First-principles data

At the DFT-HSE06 level, orthorhombic SnGe2Si5 (space group Pmm2) shows a computed direct gap Eg,dir of 0.986 eV.

According to DFT-PBEsol, rhombohedral Zn2Al3InO8 (space group R-3m) has a computed direct gap Eg,dir of 2.926 eV.

At the DFT-HSE06 level, In5GaAs3P3 (space group P3m1) shows a computed direct gap Eg,dir of 0.717 eV.

At the r²SCAN+D3(BJ) level, cubic Na3TeF (space group Pm-3m) shows a computed direct gap Eg,dir of 3.413 eV.

At the DD-r²SCANH+SOC level, rhombohedral Zn2HfSnO6 (space group R3) shows a computed direct gap Eg,dir of 5.442 eV.

According to DFT-HSE06, kesterite Cu2ZnSnSe4 (+1% biaxial strain in the (100) plane) has a computed direct gap Eg,dir of 0.879 eV, a strain energy Es of 0.935 meV/atom and an average in-plane stress (σxx + σyy)/2 (tensile > 0) of 0.697 GPa. Measurements on unstrained Cu2ZnSnSe4 (tetragonal, I-4) find a band gap of 1.0 eV.

At the evGW@r²SCAN level, tetragonal MgB2GeN4 (space group I-42m) shows a computed direct gap Eg,dir of 4.786 eV.

At the DFT (LDA) level, tetragonal Bi2O2Se (space group I4/mmm) shows a computed direct gap Eg,dir of 1.535 eV.

According to DFT-HSE06, orthorhombic ScGaAlN3 (space group Imm2) (at 2.5 GPa) has a computed direct gap Eg,dir of 3.380 eV.

At the DFT (LDA) level, trigonal GaAl2BP4 (space group P3m1) (+0.5% biaxial strain in the (0001) plane) shows a computed direct gap Eg,dir of 0.717 eV.

At the GW (G₀W₀@r²SCAN) level, monoclinic TeS2 (space group C2) (+3.6% biaxial strain in the (100) plane, other dimensions held) shows a computed direct gap Eg,dir of 1.971 eV.

According to MN15, rhombohedral GaAl3N4 (space group R-3m) has a computed direct gap Eg,dir of 7.580 eV. Experimentally, Al0.75Ga0.25N (alloy, wurtzite, P63mc) has a band gap of 5.25 eV (film, 300 K, deep-UV photoluminescence).

At the DFT-HSE06 level, tetragonal Mg4GeSe5 (space group I4/m) (+1.5% biaxial strain in the (001) plane) shows a computed direct gap Eg,dir of 1.759 eV.

According to DFT-HSE06, hexagonal Li10N3Br (space group P-6m2) (+2% biaxial strain in the (0001) plane, other dimensions held) has a computed direct gap Eg,dir of 2.810 eV, a strain energy Es of 3.393 meV/atom and an average in-plane stress (σxx + σyy)/2 (tensile > 0) of 2.357 GPa.

At the RS-DDH level, orthorhombic Cs2HgClBr3 (space group Immm) shows a computed direct gap Eg,dir of 4.117 eV.

At the CAM-B3LYP+SOC level, RbBrF2 (space group P63/mmc) shows a computed direct gap Eg,dir of 7.625 eV.

According to DFT-HSE06, rhombohedral YGaCO (space group R-3m) has a computed direct gap Eg,dir of 2.612 eV.

According to PBE0, Cd2MgS2Te (space group P3m1) has a computed direct gap Eg,dir of 1.706 eV.

At the DFT-HSE06 level, AgAlTe2 (space group P-4m2) shows a computed direct gap Eg,dir of 1.434 eV. Measurements on AgAlTe2 (I-42d) find a band gap of 2.27 eV.

At the DFT-r2SCAN level, rhombohedral K2CdGeCl6 (space group R3) shows a computed direct gap Eg,dir of 3.187 eV.

According to PBEsol+D3, CdGaSbSe (space group R3m) (-3% biaxial strain in the (0001) plane, other dimensions held) has a computed direct gap Eg,dir of 0.184 eV.

According to DFT-HSE06, rutile SnO2 (space group P42/mnm) (+2.4% shear strain between [001] and [110]) has a computed direct gap Eg,dir of 2.921 eV, a strain energy Es of 2.191 meV/atom and a shear stress of 2.435 GPa. Experimentally, unstrained SnO2 (rutile, P42/mnm) has a band gap of 3.7 eV.

According to HISS+SOC, cubic Rb3RhH6 (space group Fm-3m) (-1.6% uniaxial strain along [110]) has a computed direct gap Eg,dir of 5.163 eV.

At the r²SCAN+rVV10 level, trigonal WMoS3Se (space group P3m1) shows a computed direct gap Eg,dir of 1.131 eV.